First-principles data

monoclinic Na2CO3, (001) biaxial strain, ε = +2.4% by rSCAN -> theoretical band gap 4.44 eV
Sn2Si3C5 in R3m, No. 160, (10-10) biaxial strain, ε = +1% by PBEsol -> theoretical band gap 0.60 eV
TeF4 in P212121, No. 19 by HSE06@PBE -> theoretical band gap 5.18 eV
CrAu4 in I4/m, No. 87, uniaxial [100] strain of +1% by PW91 -> theoretical band gap 0.00 eV
TiVRe in Imma, No. 74 by PBE -> theoretical band gap 0.00 eV
WS3 in Pm-3m, No. 221, (111) biaxial strain, ε = +1.2% by PBE0 -> theoretical band gap 0.00 eV
La2Cl3I3 in Amm2, -0.75% uniaxial strain along [100] by HSEsol -> theoretical band gap 2.69 eV
MoSSe in P3m1, No. 156 by LDA -> theoretical band gap 0.57 eV [lab value: MoSSe (P3m1): optical gap 1.68 eV (film, 1 layer, photoluminescence)]
RhCo4Ag in P-6, +4.5% biaxial strain in the (10-10) plane by RPBE -> theoretical band gap 0.00 eV
Ti2VPt in Fm-3m by r²SCAN -> theoretical band gap 0.00 eV
rock salt NaBr in Fm-3m, No. 225 by LDA -> theoretical band gap 3.84 eV [lab value: band gap 7.7 eV (single crystal)]
SiO2 in C2 by PBE+D3(BJ) -> theoretical band gap 5.73 eV [lab value: SiO2 (phase not stated): band gap 9.0 eV (300 K)]
Ca4Sb2O in I4/mmm, No. 139, fixed Ca4As2O cell by PBEsol+D4+SOC -> theoretical band gap 0.28 eV
GeSiO4 in F-43m, No. 216 by HSE06 -> theoretical band gap 6.24 eV
D019 Ti3Ga in P63/mmc, No. 194, (0001) biaxial strain, ε = -0.75% by r2SCANh -> theoretical band gap 0.00 eV
MoS2, isolated sheet, uniaxial Δa/a0 = +0.75%, with a the shortest lattice vector by HSE06 -> theoretical band gap 2.27 eV
InAs, uniaxially strained by +1.5% along [111], zero transverse strain by PBE -> theoretical band gap 0.00 eV [lab value: unstrained InAs (F-43m): band gap 0.36 eV (300 K)]
NaLaZr2O6 in I-42m, No. 121, +2% (001) biaxial strain, out-of-plane dimension fixed by PBE -> theoretical band gap 3.57 eV
AgLiS in Cmcm, No. 63, (010) biaxial strain, ε = +1% by HSE06@PBE -> theoretical band gap 2.34 eV
SnSi5Ge6 in Pm, No. 6, uniaxial [100] strain of -0.8% by HSE06@PBE -> theoretical band gap 0.78 eV
GaAl3N4 in Cm, -0.5% biaxial strain in the (001) plane by HSE06@PBE -> theoretical band gap 4.91 eV [lab value: Al0.75Ga0.25N (alloy, wurtzite, P63mc): band gap 5.25 eV (film, 300 K, deep-UV photoluminescence)]
Ga2TeSe, isolated sheet by HSE06 -> theoretical band gap 2.50 eV
LaPO4 in I41/amd by r²SCAN -> theoretical band gap 5.74 eV [lab value: LaPO4 (P21/c): band gap 8.7 eV]
PtSSe in P63mc, No. 186 by rev-vdW-DF2 (remark: doubtful: the gap is so narrow that the bands may be crossed or inverted) -> theoretical band gap 0.03 eV
AgAsNF in R3m by LDA -> theoretical band gap 0.76 eV
RuMnCoSi in F-43m, No. 216 by r²SCAN -> theoretical band gap 0.00 eV
IrSb3 in Im-3 by PW91 -> theoretical band gap 0.00 eV
WMoS3Te in Imm2, No. 44, -2.25% (010) biaxial strain, out-of-plane dimension fixed by LDA (remark: doubtful: so small a gap may close between the k-points) -> theoretical band gap 0.02 eV
β1-NiZn in P4/mmm by LDA -> theoretical band gap 0.00 eV
CdAs in Pbca, No. 61, (001) biaxial strain, ε = +1.6% by r²SCAN -> theoretical band gap 0.44 eV
PtPd2NiSi4 in Pm by LAK -> theoretical band gap 0.00 eV
Hf3Zr2S3Se7 in P3m1, +1.5% biaxial strain in the (0001) plane by HSE06@PBE -> theoretical band gap 1.30 eV